Computed values

Experimentally, MgGeO3 (Pbca) has an optical gap of 5.68 eV (polycrystal, 295 K, diffuse reflectance). r2SCAN predicts that MgGeO3 in C222_1, #20 has a calculated min. direct gap of 4.15 eV.

HSE06 predicts that BeV2O6 (beryllium vanadium oxide) in P3_212, #153 has a calculated min. direct gap of 3.95 eV, a ρ_calc of 2.48 g/cc and an energy above the convex hull of competing phases of 19 meV atom⁻¹.

HSE06 predicts that Sr5GeP2 in P2_1/c, #14 has a calculated min. direct gap of 0.78 eV and a ρ_calc of 3.59 g/cc.

HSE06 predicts that AlSeF7 in P1, #1 has a calculated min. direct gap of 7.07 eV and a calculated band gap including spin-orbit coupling of 7.05 eV.